When unstrained CaF2 (Fm-3m) is measured, the smallest direct gap is 12.1 eV (far-UV reflectance). HSE06@PBE gives calcium fluoride (space group P42/mnm, No. 136) (ε_biax = +3.6% in the (001) plane, all other strains zero) a calculated smallest direct gap of 8.688 eV.
DFT (LDA) predicts that TiSnS4 (space group P3m1) (+1% biaxial strain in the (0001) plane) has a calculated smallest direct gap of 0.409 eV.
DFT-PBEsol predicts that VNbSe4 (space group Cmmm, No. 65) (ε_biax = +2% in the (001) plane, all other strains zero) has an average nearest-neighbor distance ⟨dNN⟩ of 2.488 Å, a min. V–1NN distance of 2.438 Å and a longest V–X distance (X = first-shell neighbor) of 2.550 Å.
DFT (LDA) predicts that a two-dimensional crystal of HfSSe (biaxial in-plane strain ε = -1%) has an electron affinity of 5.36 eV.
vdW-DF-C09 predicts that SnSeTe (space group P63mc, No. 186) (1.5 GPa) has an electronic DOS in a window of about ±0.2 eV centered on the Fermi energy of 0.614 states/eV per atom.
DFT-PBE gives cubic SrSnO3 (space group Pm-3m) an electron band mass of 0.20 mₑ.
DFT-PBE predicts that a sheet of BiPSeTe2 has a calculated E_gap of 0.58 eV.
DFT-PBEsol predicts that ordered Sn0.4Si0.6C (space group R3m, No. 160) has an electronic DOS in a window of about ±0.2 eV centered on the Fermi energy of 0.111 states/eV per atom.
PET-OMat-S (machine-learned potential) gives TaMoCo6 (space group P4/mmm) (at 2.5 GPa) a mean atomic volume of 11.6 A^3/atom.
As measured, GaSb (F-43m) has a shear modulus of 34 GPa (polycrystal, 298 K). As measured, GaSb (zincblende, F-43m) has a Young's modulus of 88 GPa (isotropic polycrystal average). DFT-PBE predicts that 2H-gallium antimonide has a Hill shear modulus of 27.96 GPa, an E_Hill of 69.46 GPa, an elastic tensor component C11 of 85.20 GPa, an elastic tensor component C12 of 28.28 GPa, an elastic tensor component C13 of 19.42 GPa and an elastic tensor component C33 of 99.47 GPa.
Experimentally, unstrained HfO2 (P21/c) has a volume of 11.53 Å³/atom (diffraction). MACE-MPA-0 (machine-learned potential) gives hafnium oxide (space group P42/nmc, No. 137) ((001) biaxial strain, ε = -3%) a mean atomic volume of 10.7 A^3/atom.
DFT-PBE predicts that ordered Sc0.75Ga0.25N (space group Pm, No. 6) (with the lattice vectors of In3GaN4) (remark: without LO-TO splitting) has a top zone-centre optical mode of 584 cm⁻¹.
DFT-r2SCAN predicts that ScTaO4 (space group Cmc21) (at 10 GPa) has a cell parameter a of 3.704 Å, a unit-cell edge length b of 14.95 Å, a lattice constant c of 5.094 Å, a theoretical density of 6.828 g/cc and an average nearest-neighbor distance ⟨dNN⟩ of 1.933 Å.
PBEsol+D3 gives GaAl2N2P (space group P21, No. 4) (remark: doubtful) a direction-averaged hole mass mh (harmonic mean) of 0.488 mₑ.
PBEsol0 predicts that In2GaN3 (space group I4/mmm, No. 139) has a calculated E_gap of 1.88 eV.
PBE0@PBE gives a two-dimensional crystal of arsenic telluride an ionization energy of 5.38 eV.
PET-OMat-S (machine-learned potential) predicts that ordered In0.5Ga0.5P0.5As0.5 (space group Pmm2, No. 25) has a ΔEf of -0.28 eV atom⁻¹.
PBE+D3 gives ordered AlP0.5As0.25Sb0.25 (space group Pmm2, No. 25) (1.5 GPa) a calculated E_gap of 0.51 eV.
DFT-PBE gives Pd3Cu3Sn2 (space group R-3m, No. 166) a mean atomic volume of 15.8 A^3/atom.
DFT-r2SCAN gives RuCo2NiSi8 (space group Cm, No. 8) (shear strain of +2.25% between the [001] and [010] directions) an electronic DOS in a window of about ±0.4 eV centered on the Fermi energy of 0.324 states/eV per atom and a τ of 1.503 GPa.
DFT (LDA) predicts that MnFePtNi (space group Pmm2) has a calculated E_gap of 0.00 eV.
DFT-PBEsol gives SnGeSi2O8 (space group Imm2) (at 5 GPa) a calculated smallest direct gap of 2.803 eV.
r2SCAN+rVV10 gives VWO5 (space group I4mm, No. 107) (7.5 GPa) an electronic DOS in a window of about ±0.2 eV centered on the Fermi energy of 0.292 states/eV per atom.
PET-OMat-S+D3(BJ) (machine-learned potential) predicts that a two-dimensional crystal of ordered Sn0.5Ge0.5S0.5Se1.5 (remark: without LO-TO splitting) has a top zone-centre optical mode of 319 cm⁻¹.